First-principles data

formula	symmetry	case	theory	remark	volume [A^3/atom]	experiment
MnNi₃	Pmmn	-	PBEsol	-	10.8	MnNi3 (Pm-3m): volume 11.60 Å³/atom (diffraction)
Ti₆RuPd	Pm-3	-	LDA	-	14.9	-
Ti2Rh	I4/mmm	-	HSE06	-	15.1	-
MgCrCo2B4	Pmmm	-	PBEsol	-	8.8	-
C₄H₉PO₄Se	Pc	-	MACE-MPA-0+D3(BJ) (machine-learned potential)	-	11.8	-
cubic RbCdF3	Pm-3m	-	r2SCAN	-	17.4	-
Co₂IrNi₃Ga₂	P-4m2	-0.75% biaxial strain parallel to (001)	r2SCAN	-	11.7	-
TiSnPtS₆	R3	-	PET-OMAD-S+D3(BJ) (machine-learned potential)	doubtful: it relaxed to a cell whose proportions differ from the given one's by over 8%	18.4	-
Zr₆PtSn	Pm-3	-	OFR2	-	20.7	-
indium bismuthide	P-6m2	ε_[0001] = -1%, uniaxial	HSE06	-	29.0	unstrained InBi (P4/nmm): volume 29.88 Å³/atom (diffraction)
potassium tribromide	R-3m	-	r2SCAN0	-	46.4	-
tetragonal CaTiO3	I4/mcm	-0.75% uniaxial strain along [001]	PBEsol	-	11.1	unstrained CaTiO3 (I4/mcm): volume 11.76 Å³/atom (298 K, diffraction)
NaBaTeF	P4/nmm	-	HSE06	-	27.6	-
V₂Pd₃	I4/mmm	ε_[110] = +3%, uniaxial	MEAM (force field)	-	14.6	-
Ir₂Co	C2/m	-	BEEF-vdW	-	13.6	-
Cd2Pb3S3Se2	R-3m	-	PBEsol	-	24.2	-
mercuric oxide	P3₂21	-	rev-vdW-DF2	doubtful	16.6	HgO (Imm2): volume 16.13 Å³/atom (diffraction)
Nb₃VO₈F₄	Pmm2	-	PBEsol	-	14.5	-
InTe₂	P6₃/mmc	-	r2SCAN+D3(BJ)	-	30.2	-
LaPdSi₂	Cmcm	-	HISS+SOC	-	19.4	-
Pd₂PtC₂	C2	-4.5% biaxial strain parallel to (010)	HSE06	-	12.0	-
VTiSi4	F222	-1.5% biaxial strain in the (001) plane	r2SCAN	-	12.9	-
C₈H₁₈N₂Se₄	C2/m	-	SevenNet-0+D3(BJ) (machine-learned potential)	doubtful: it relaxed to a cell whose proportions differ from the given one's by over 8%	10.9	-
SnCdS2	P-3m1	-	WC	-	22.0	-
Mn₂Ga₅	P4/mbm	+3.6% biaxial strain parallel to (110)	PBEsol	-	14.9	unstrained Mn2Ga5 (P4/mbm): volume 15.19 Å³/atom (293 K, diffraction)
RbHgBr₃	Pm-3m	-	PET-MAD-S 1.6 (machine-learned potential)	-	34.5	-
VNbWRu₃	P4mm	-1.6% biaxial strain parallel to (001)	r2SCAN	-	14.5	-
Ni₅Ag₃	Fmmm	ε_[100] = -2.4%, uniaxial	PBEsol	-	12.6	-
Ga₄Al₂As₃Bi₃	P3m1	-	SevenNet-0 (machine-learned potential)	-	28.1	-
Sn₂SeSO₁₀	C2	4.5 GPa	r2SCAN	-	12.9	-
Co₂PdAl₄	Imm2	-	HSE06	-	13.2	-
TlErS2	P63/mmc	-	PET-OMat-S (machine-learned potential)	-	26.0	TlErS2 (R-3m): volume 25.43 Å³/atom (diffraction)